## manganese aluminum (MnAl) [Pm-3m], ε_[111] = +0.75%, uniaxial
PBEsol results
lattice parameter a: 2.919 Å
mass density: 5.472 g/cc
avg. NN distance r<sub>NN</sub>: 2.522 Å
d<sub>min</sub>(Al–first shell): 2.522 Å
longest Al bond length in the first coordination shell: 2.543 Å
average transverse strain: -0.168 %
measured: unstrained MnAl (CsCl type, Pm-3m): a = 2.98 Å; unstrained MnAl (τ (L1_0), P4/mmm): density = 5.2 g/cm³

## C8H18N2O4 [C2/m]
r2SCAN+D3(BJ) results
lattice parameter a: 13.35 Å
lattice parameter c: 5.718 Å
mass density: 1.342 g/cc
avg. NN distance r<sub>NN</sub>: 1.118 Å
β angle of the conventional unit cell: 102.3 degrees
d<sub>min</sub>(H–first shell): 1.064 Å
measured: a = 13.17, b = 7.182, c = 5.798 Å (single crystal, 298 K, single-crystal X-ray diffraction, on the paper's own axes)

## Y3Cu4Ge4 [Immm]
r²SCAN results
lattice parameter a: 4.187 Å
b lattice parameter: 6.626 Å
lattice parameter c: 13.88 Å
mass density: 6.998 g/cc
avg. NN distance r<sub>NN</sub>: 2.616 Å

## Sn<sub>4</sub>AuNi<sub>2</sub> [R-3m], 8 GPa
r²SCAN results
lattice parameter a: 4.145 Å
lattice parameter c: 26.07 Å
mass density: 10.14 g/cc
avg. NN distance r<sub>NN</sub>: 2.583 Å
d<sub>min</sub>(Ni–first shell): 2.545 Å
longest Ni bond length in the first coordination shell: 2.651 Å
measured: Sn4AuNi2 (R-3m) at ambient pressure: a = 4.226 Å (diffraction)

## Ba2FeCuO4 [C2/m], at 4.5 GPa
r²SCAN results
lattice parameter a: 15.85 Å
b lattice parameter: 3.771 Å
lattice parameter c: 8.738 Å
mass density: 5.825 g/cc
avg. NN distance r<sub>NN</sub>: 2.005 Å
⟨d⟩ from the Ba site to its 7 NNs: 2.768 Å

## Ag2P2O7 [C2/m]
r²SCAN results
lattice parameter a: 7.190 Å
b lattice parameter: 8.956 Å
lattice parameter c: 4.539 Å
mass density: 4.663 g/cc
avg. NN distance r<sub>NN</sub>: 1.636 Å
β angle of the conventional unit cell: 108.3 degrees

## Sn<sub>3</sub>Mg<sub>4</sub> [Immm]
r²SCAN results
lattice parameter a: 3.271 Å
b lattice parameter: 4.333 Å
lattice parameter c: 23.00 Å
mass density: 4.619 g/cc
avg. NN distance r<sub>NN</sub>: 3.125 Å
d<sub>min</sub>(Mg–first shell): 3.079 Å

## GaIn<sub>2</sub>Te<sub>2</sub>S [P4mm], 2 GPa
r2SCAN+D3(BJ) results
lattice parameter a: 3.637 Å
lattice parameter c: 12.20 Å
mass density: 6.040 g/cc
avg. NN distance r<sub>NN</sub>: 2.815 Å
d<sub>min</sub>(Te–first shell): 2.797 Å
longest Te bond length in the first coordination shell: 3.055 Å

## Ga<sub>5</sub>N<sub>4</sub>Sb [R3m]
r2SCAN+rVV10 results
lattice parameter a: 3.170 Å
lattice parameter c: 49.83 Å
mass density: 6.048 g/cc
avg. NN distance r<sub>NN</sub>: 2.024 Å
d<sub>min</sub>(Sb–first shell): 2.698 Å
longest Sb bond length in the first coordination shell: 2.698 Å

## InHf<sub>2</sub>P [P6<sub>3</sub>/mmc], biaxially strained by -0.75% in the (0001) plane
r²SCAN results
lattice parameter a: 3.521 Å
lattice parameter c: 15.15 Å
mass density: 10.27 g/cc
avg. NN distance r<sub>NN</sub>: 2.651 Å
d<sub>min</sub>(In–first shell): 3.085 Å
longest In bond length in the first coordination shell: 3.085 Å

## PbTe2 [I4/mcm]
PBEsol results
lattice parameter a: 6.909 Å
lattice parameter c: 8.068 Å
mass density: 7.975 g/cc
avg. NN distance r<sub>NN</sub>: 2.977 Å

## MgSe2 [Pnnm]
HSE06 results
lattice parameter a: 5.234 Å
b lattice parameter: 6.464 Å
lattice parameter c: 4.089 Å
mass density: 4.375 g/cc
avg. NN distance r<sub>NN</sub>: 2.474 Å

## barium tetragermanate (BaGe<sub>4</sub>O<sub>9</sub>) [P321], biaxially strained by +0.8% in the (11-20) plane
r²SCAN results
lattice parameter a: 11.70 Å
lattice parameter c: 4.793 Å
mass density: 5.051 g/cc
avg. NN distance r<sub>NN</sub>: 1.834 Å
d<sub>min</sub>(Ge–first shell): 1.743 Å
longest Ge bond length in the first coordination shell: 1.908 Å
measured: unstrained BaGe4O9 (P321): a = 11.61, c = 4.74 Å (X-ray powder diffraction); unstrained BaGe4O9 (hexagonal): density = 5.09 g/cm³

## HfSi2O6 [C222], at 10 GPa
r²SCAN results
lattice parameter a: 5.051 Å
b lattice parameter: 9.273 Å
lattice parameter c: 5.857 Å
mass density: 4.003 g/cc
avg. NN distance r<sub>NN</sub>: 1.621 Å
d<sub>min</sub>(O–first shell): 1.578 Å

## CuTaB [Cmcm], 8 GPa
r²SCAN results
lattice parameter a: 3.227 Å
b lattice parameter: 13.71 Å
lattice parameter c: 3.002 Å
mass density: 12.77 g/cc
avg. NN distance r<sub>NN</sub>: 2.170 Å
first-shell ⟨d⟩ at the Cu site: 2.419 Å

## CuNb<sub>2</sub> [P6<sub>3</sub>/mmc], 5 GPa
r²SCAN results
lattice parameter a: 4.464 Å
lattice parameter c: 5.401 Å
mass density: 8.883 g/cc
avg. NN distance r<sub>NN</sub>: 2.619 Å
d<sub>min</sub>(Cu–first shell): 2.578 Å
longest Cu bond length in the first coordination shell: 2.910 Å

## YNaK<sub>2</sub>Cl<sub>6</sub> [R-3], biaxially strained by +1.5% in the (0001) plane
HSE06 results
lattice parameter a: 7.629 Å
lattice parameter c: 17.94 Å
mass density: 2.219 g/cc
avg. NN distance r<sub>NN</sub>: 2.766 Å
d<sub>min</sub>(Na–first shell): 2.847 Å
longest Na bond length in the first coordination shell: 2.847 Å

## AuIrBa<sub>2</sub> [R3m]
r²SCAN results
lattice parameter a: 4.597 Å
lattice parameter c: 25.45 Å
mass density: 7.101 g/cc
avg. NN distance r<sub>NN</sub>: 2.999 Å
d<sub>min</sub>(Au–first shell): 2.654 Å
longest Au bond length in the first coordination shell: 2.654 Å

## Ta<sub>2</sub>Zr<sub>2</sub>C<sub>3</sub> [C2/m], 3 GPa
r²SCAN results
lattice parameter a: 10.92 Å
b lattice parameter: 3.245 Å
lattice parameter c: 5.502 Å
mass density: 10.21 g/cc
avg. NN distance r<sub>NN</sub>: 2.195 Å
d<sub>min</sub>(Zr–first shell): 2.290 Å

## Ga<sub>2</sub>Ca<sub>5</sub>P<sub>4</sub> [Cmce], 2 GPa
r²SCAN results
lattice parameter a: 5.565 Å
b lattice parameter: 12.70 Å
lattice parameter c: 16.12 Å
mass density: 2.703 g/cc
avg. NN distance r<sub>NN</sub>: 2.579 Å
d<sub>min</sub>(P–first shell): 2.422 Å

## PbSnPd<sub>4</sub>YMg [C2/m], 5 GPa
r²SCAN results
lattice parameter a: 15.50 Å
b lattice parameter: 4.629 Å
lattice parameter c: 8.068 Å
mass density: 10.07 g/cc
avg. NN distance r<sub>NN</sub>: 2.748 Å
d<sub>min</sub>(Pd–first shell): 2.628 Å

## dichromium boride (Cr<sub>2</sub>B) [I4/mcm], 4.5 GPa
r²SCAN results
lattice parameter a: 5.085 Å
lattice parameter c: 4.225 Å
mass density: 6.981 g/cc
avg. NN distance r<sub>NN</sub>: 2.152 Å
d<sub>min</sub>(B–first shell): 2.112 Å
longest B bond length in the first coordination shell: 2.171 Å
measured: Cr2B (I4/mcm) at ambient pressure: a = 5.185, c = 4.316 Å (diffraction); Cr2B (tetragonal, I4/mcm) at ambient pressure: density = 6.53 g/cm³

## Ni2CoCuIn2 [P3m1], +3% biaxial strain in the (0001) plane
PBEsol results
lattice parameter a: 4.350 Å
lattice parameter c: 5.124 Å
mass density: 9.287 g/cc
avg. NN distance r<sub>NN</sub>: 2.518 Å
d<sub>min</sub>(Cu–first shell): 2.551 Å
longest Cu bond length in the first coordination shell: 2.983 Å

## Pt<sub>3</sub>Fe<sub>4</sub>Mn [Pm], biaxially strained by -1% in the (001) plane
PBEsol results
lattice parameter a: 2.627 Å
b lattice parameter: 8.387 Å
lattice parameter c: 4.523 Å
mass density: 14.39 g/cc
avg. NN distance r<sub>NN</sub>: 2.492 Å
d<sub>min</sub>(Mn–first shell): 2.422 Å

## dhcp aluminum [P6<sub>3</sub>/mmc], biaxially strained by +0.75% in the (0001) plane
r²SCAN results
lattice parameter a: 2.839 Å
lattice parameter c: 9.229 Å
mass density: 2.781 g/cc
avg. NN distance r<sub>NN</sub>: 2.830 Å
d<sub>min</sub>(Al–first shell): 2.830 Å
longest Al bond length in the first coordination shell: 2.839 Å
measured: unstrained Al (cubic, Fm-3m): density = 2.7 g/cm³ (293 K)

## MgCd2Te3 [C2]
PBEsol results
lattice parameter a: 7.806 Å
b lattice parameter: 4.480 Å
lattice parameter c: 10.31 Å
mass density: 5.822 g/cc
avg. NN distance r<sub>NN</sub>: 2.823 Å
β angle of the conventional unit cell: 90.06 degrees

## cupric oxide (CuO) [Cmce]
r²SCAN results
lattice parameter a: 3.892 Å
b lattice parameter: 5.406 Å
lattice parameter c: 7.819 Å
mass density: 6.424 g/cc
avg. NN distance r<sub>NN</sub>: 1.957 Å
d<sub>min</sub>(O–first shell): 1.957 Å
measured: CuO (C2/c): density = 6.4 g/cm³ (293 to 298 K)

## TaGeNi12Ga2 [I4/mmm], -4.5% biaxial strain in the (001) plane
r²SCAN results
lattice parameter a: 4.839 Å
lattice parameter c: 14.87 Å
mass density: 10.46 g/cc
avg. NN distance r<sub>NN</sub>: 2.410 Å
d<sub>min</sub>(Ga–first shell): 2.420 Å
longest Ga bond length in the first coordination shell: 2.549 Å

## Cr<sub>3</sub>Te<sub>2</sub>Se<sub>2</sub> [C2/m], spin-polarized, FM
r²SCAN results
lattice parameter a: 13.77 Å
b lattice parameter: 3.882 Å
lattice parameter c: 6.668 Å
mass density: 5.917 g/cc
avg. NN distance r<sub>NN</sub>: 2.614 Å
β angle of the conventional unit cell: 116.4 degrees

## SnFeRuZr [F-43m]
r²SCAN results
lattice parameter a: 6.333 Å
mass density: 9.591 g/cc
avg. NN distance r<sub>NN</sub>: 2.742 Å

## KrF<sub>3</sub> [P2<sub>1</sub>/c], 0.5 GPa
r2SCAN+D3(BJ) results
lattice parameter a: 6.034 Å
b lattice parameter: 7.070 Å
lattice parameter c: 5.904 Å
mass density: 3.714 g/cc
avg. NN distance r<sub>NN</sub>: 1.880 Å
d<sub>min</sub>(F–first shell): 1.867 Å

## Al<sub>2</sub>Mn<sub>6</sub>ScGe<sub>4</sub> [P-6m2], spin-polarized, FM
PBEsol results
lattice parameter a: 4.982 Å
lattice parameter c: 8.157 Å
mass density: 6.810 g/cc
avg. NN distance r<sub>NN</sub>: 2.526 Å